Calculated properties

Q: What does HSE06 give for CuRhSnTi [#216]?
A: The average volume per atom is 15.3 Å^3/atom.

Task: estimate the r2SCAN result for BaBr2O2SrZn [#8].
Answer: average volume per atom 23.6 Å^3/atom

Task: estimate the PET-MAD-S 1.6 (machine-learned potential) result for InPd [#221].
Answer: average volume per atom 17.6 Å^3/atom

Q: What does SevenNet-l3i5+D3(BJ) (machine-learned potential) give for Ga2Li2SSe3 [#5]?
A: The average volume per atom is 21.9 Å^3/atom.

Q: What does LDA give for Ga2In2N3Sb [#160] (pressure: 4 GPa)?
A: The average volume per atom is 16.3 Å^3/atom.

Q: What does EAM (force field) give for Co2NiPt [#123]?
A: The average volume per atom is 11.7 Å^3/atom.

Q: What does WC give for O6Sn2Ti [#162]?
A: The average volume per atom is 11.5 Å^3/atom.

Q: What does r2SCAN+rVV10 give for zirconium disilicide (ZrSi2) [#180]?
A: The average volume per atom is 16.5 Å^3/atom.
Experiment gives ZrSi2 (Cmcm) a volume of 16.79 Å³/atom (diffraction).

Task: estimate the HSE06 result for Sr3AlO [Pm-3m].
Answer: average volume per atom 27.6 Å^3/atom

Task: estimate the r2SCAN result for GaNTi2 [#166] (pressure: 5 GPa).
Answer: average volume per atom 12.6 Å^3/atom

Task: estimate the r2SCAN+SOC result for AgAu2Zn4 [#166].
Answer: average volume per atom 16.5 Å^3/atom

Q: What does PBEsol give for Mn5SSe3Te [#160] (remark: not the ground state)?
A: The average volume per atom is 24.5 Å^3/atom.